tetragonal HfTa2 (space group I4/mmm, #139) by r2SCAN -> bulk modulus 152 GPa
tetragonal Zn6P3N (space group P4_2/nmc, #137) by r2SCAN -> bulk modulus 82 GPa
cubic Sc6Sn2N (space group Fm-3m, #225) by r2SCAN -> bulk modulus 87 GPa
tetragonal BeGa5SiBAs8 (space group P-42m, #111) by r2SCAN -> bulk modulus 81 GPa
tetragonal In2TeO6 (space group P4_2/mnm, #136) by r2SCAN -> bulk modulus 184 GPa
tetragonal ThMg2Si2 (space group P4/mmm, #123) by r2SCAN -> bulk modulus 85 GPa
alpha-PbO2-type SnO2 by r2SCAN -> bulk modulus 200 GPa; vs lab value: bulk modulus = 208 GPa (powder, X-ray diffraction in a diamond anvil cell)
Tl3Sr2YO8 (space group Pmc21) by r2SCAN -> bulk modulus 120 GPa